{"formula": "Zr2MnIr2CuAl2", "sg": "Fmm2", "xc": "GAM", "volume [Å³ per atom]": 15.3}
{"formula": "InCu₆Ni", "sg": "P6̄m2", "xc": "DFT-PBEsol", "volume [Å³ per atom]": 12.3}
{"formula": "In3AlSb4", "sg": "Pc", "xc": "DFT-r2SCAN", "volume [Å³ per atom]": 33.7}
{"formula": "PdPt₂La₃Mg₃", "sg": "P6̄2m", "xc": "PET-OMat-S (machine-learned potential)", "volume [Å³ per atom]": 23.9}
{"formula": "Sn₄Pt₆Pd", "sg": "P3m1", "xc": "PET-OMat-S (machine-learned potential)", "volume [Å³ per atom]": 18.4}
{"formula": "Rb2Cd2AsBi", "sg": "P4mm", "xc": "DFT-PBEsol", "volume [Å³ per atom]": 31.8}
{"formula": "Pb₄SrSe₄S", "sg": "Immm", "case": "-2% biaxial strain in the (100) plane", "xc": "DFT-PBEsol", "volume [Å³ per atom]": 27.5}
{"formula": "K2Ag2TiSe4", "sg": "C222", "xc": "DFT-HSE06", "volume [Å³ per atom]": 28.6}
{"formula": "TlGeTe₃", "sg": "P2₁/m", "xc": "DFT-r2SCAN", "remark": "doubtful: the cell's symmetry or starting geometry may have kept it from a lower structure", "volume [Å³ per atom]": 31.8}
{"formula": "ReUB₃", "sg": "P6₃/mmc", "case": "+2.4% uniaxial strain along [11-20]", "xc": "DFT-HSE06", "volume [Å³ per atom]": 11.3, "experiment": "unstrained ReUB3 (P63/mmc): volume 11.40 Å³/atom (diffraction)"}
{"formula": "Nb₃Te₂", "sg": "I4/mmm", "case": "-0.75% uniaxial strain along [110]", "xc": "rev-vdW-DF2", "volume [Å³ per atom]": 22.3}
{"formula": "YAlO₃ (yttrium monoaluminate)", "sg": "Pnma", "case": "+1% biaxial strain in the (001) plane", "xc": "DFT-HSE06", "volume [Å³ per atom]": 10.3, "experiment": "unstrained YAlO3 (P63/mmc): volume 12.34 Å³/atom (diffraction)"}
{"formula": "PdRuHf₂P₂", "sg": "Fdd2", "xc": "MACE-MPA-0 (machine-learned potential)", "volume [Å³ per atom]": 17.7}
{"formula": "TlAu", "sg": "Pnma", "xc": "OFR2", "volume [Å³ per atom]": 23.2}
{"formula": "PbSnSr₈O₁₂", "sg": "R3̄", "case": "-1% uniaxial strain along [11-20]", "xc": "PET-MAD-S 1.6+D3(BJ) (machine-learned potential)", "volume [Å³ per atom]": 15.5}
{"formula": "CuAlSe2", "sg": "Pmn21", "xc": "DFT-PBEsol", "volume [Å³ per atom]": 21.5, "experiment": "CuAlSe2 (I-42d): volume 21.54 Å³/atom (diffraction)"}
{"formula": "GaAlLi₂Te₄", "sg": "Pc", "xc": "DFT-HSE06", "volume [Å³ per atom]": 29.9}
{"formula": "Ga₄Cu₂VZr", "sg": "P4mm", "case": "+1.5% uniaxial strain along [100]", "xc": "DFT-HSE06", "volume [Å³ per atom]": 15.4}
{"formula": "Lu₂SbO₂", "sg": "I4/mmm", "xc": "DFT-r2SCAN", "volume [Å³ per atom]": 18.4}
{"formula": "GaIn4AsSb4", "sg": "Cm", "xc": "DFT-PBEsol", "volume [Å³ per atom]": 32.0}
{"formula": "C₅FeO₅", "sg": "C2/c", "case": "at 2 GPa", "xc": "rVV10", "volume [Å³ per atom]": 13.5, "experiment": "C5FeO5 (C2/c) at ambient pressure: volume 16.01 Å³/atom (diffraction)"}
{"formula": "Co3Ir2Si5", "sg": "C2/m", "case": "-0.8% uniaxial strain along [100]", "xc": "DFT-r2SCAN", "volume [Å³ per atom]": 11.9}
{"formula": "MoSi₄C₅", "sg": "R3m", "case": "+1% biaxial strain in the (0001) plane", "xc": "DFT-PBEsol", "volume [Å³ per atom]": 11.0}
{"formula": "Ag₂BrI", "sg": "P4/mmm", "xc": "DFT-HSE06", "volume [Å³ per atom]": 27.0}